Calculations on trigonal Pt₂S₄Se₂Sn (space group P3m1) (+3% axial strain in the [11̄00] direction) with rVV10 yield a strain energy per atom of 7.143 meV/atom and a σ (uniaxial, tension positive) of 3.604 GPa.

With HSE06, we obtain for cubic HfMgPd₂ (space group Fm3̄m) ((111) plane strained biaxially by +2%) a lowest ω_opt(Γ) (< 0 if imaginary) of 82.27 cm-1.

Calculations on stannite-type CdCu₂Se₄Sn ((100) plane strained biaxially by -2.4%) with r2SCAN yield a volume per atom of 24.1 Å³/atom. As measured, unstrained CdCu2Se4Sn (I-42m) has a volume of 24.26 Å³/atom (diffraction).

Calculations on orthorhombic MgPt₅ (space group Cmmm) (+0.75% axial strain in the [100] direction) with r2SCAN yield a largest Pt–ligand distance in the first coordination shell of 2.893 angstrom.

With r2SCAN, we obtain for orthorhombic VWZr (space group Imma) an average DOS within approximately ±0.4 eV of the Fermi level of 1.185 states/eV per atom and a max. Γ phonon freq. (computed cell) of 305.0 cm-1.

With HSE06, we obtain for monoclinic Mg₃SeTe₃Zn (space group Cm) ((100) plane strained biaxially by +0.75%) a calculated Eg^dir of 2.490 eV, a strain energy per atom of 0.827 meV/atom and a mean in-plane normal stress in the tension-positive convention of 0.572 GPa.

With r2SCAN, we obtain for tetragonal MgSe₂Zn (space group P4̄m2) an a-axis lattice constant of 4.094 angstrom, a lattice parameter c of 5.827 angstrom, a crystallographic density Dx of 4.209 g/cm³, a nearest-neighbor distance averaged over all atoms of 2.493 angstrom, a d_min(Zn–first shell) of 2.472 angstrom and a largest Zn–ligand distance in the first coordination shell of 2.472 angstrom.

Calculations on Ga3Al3P4Bi2 (space group Pmm2) with TASK yield a calculated band gap of 0.96 eV.

Calculations on Mo3W (space group Pm-3n) with PET-MAD-S 1.6 (machine-learned potential) yield a volume per atom of 15.9 Å³/atom.

Calculations on cubic GeSr₂ (space group Fm3̄m) with PET-OMat-S (machine-learned potential) yield a volume per atom of 37.8 Å³/atom. Experimentally, GeSr2 (Pnma) has a volume of 33.67 Å³/atom (diffraction).

With HSE06, we obtain for TaIr (space group Cmmm) an average DOS within approximately ±0.2 eV of the Fermi level of 0.543 states/eV per atom and a mean Fermi speed of 5.815 10⁵ m/s.

Calculations on ZnGaNO (space group Pmc21) with PBEsol yield a volume per atom of 11.7 Å³/atom.

Calculations on tetragonal CaLa₂Zn (space group P4/mmm) ((100) plane strained biaxially by -0.8%) with PBEsol+D3(BJ) yield a calculated band gap of 0.00 eV.

Calculations on tetragonal BRh₂RuSc (space group P4/mmm) with MACE-MPA-0 (machine-learned potential) yield an arithmetic mean of the Voigt and Reuss shear moduli of 85.19 GPa, a Young's modulus (Voigt–Reuss–Hill average) of 223.5 GPa, an elastic stiffness c11 of 363.5 GPa, an elastic stiffness c12 of 109.6 GPa, an elastic stiffness c13 of 116.5 GPa and an elastic stiffness c33 of 367.9 GPa.

With HSE06+D3, we obtain for hcp Ar (space group P6₃/mmc) (P = 4 GPa) a calculated Eg^dir of 10.87 eV. When Ar (solid, Fm-3m) at ambient pressure is measured, the band gap is 14.16 eV.

Calculations on HfFe5 (space group F-43m) (+3.6% uniaxial strain along [110]) with PET-OMat-S (machine-learned potential) yield a volume per atom of 13.1 Å³/atom.